Computed values

Experiment gives Mo (Im-3m) a C44 of 110 GPa (bcc). BEEF-vdW gives Mo [Im-3m] a C33 of 456 GPa, a C44 of 103 GPa and a C66 of 103 GPa.
Experimentally, IrSi (Pnma) has a formation enthalpy of -127.6 kJ/mol, or -0.6612 eV/atom (powder, high-temperature mixing calorimetry). BEEF-vdW, with its ensemble's spread predicts that MnP-type IrSi [Pnma, #62] has a formation energy of -0.66 eV/atom.